DFT results

B2 ruthenium aluminide / PBEsol / density of states within about 0.2 eV of the Fermi level: 0.779 states/eV per atom / mean Fermi velocity: 5.674 10⁵ m/s / shear modulus (Hill average): 115.7 GPa / Young's modulus (Hill average): 295.5 GPa / elastic constant C11: 340.9 GPa / elastic constant C12: 161.6 GPa; vs experiment: shear modulus = 106 GPa (polycrystal, experimental column of Table 8), Young's modulus = 267 GPa (B2)
CeYCo6B4 (space group P6/mmm), -1.5% biaxial strain parallel to (0001) / r2SCAN / density of states within about 0.4 eV of the Fermi level: 0.505 states/eV per atom / mean in-plane stress, positive in tension: -5.628 GPa
VW2N3 (space group R32), R32 ordering, 42% unlike pairs / PET-OMAD-S (machine-learned potential) / volume: 9.6 Å³/atom
WTiS2Se2 (space group Cm) / PBE+D3(BJ) / mean distance from the Ti site to its 6 nearest neighbours: 2.478 Å
tetragonal tantalum (space group P4_2/mnm), -1% biaxial strain parallel to (001) / PBE / density of states within about 0.4 eV of the Fermi level: 0.885 states/eV per atom / energy relative to the unstrained cell: 3.498 meV/atom / mean in-plane stress, positive in tension: -2.879 GPa
Mg2LiGe (space group F-43m) / PBEsol / calculated band gap: 0.00 eV
TlInAsBr (space group Fmmm), +3% biaxial strain parallel to (001) / PBE / longest distance from In to its first shell of neighbours: 3.101 Å / strain normal to the (001) plane: -2.371 %
InAlSb2 (space group R3m), lattice parameters set to GaAlSb2 values / PBE / calculated band gap: 0.73 eV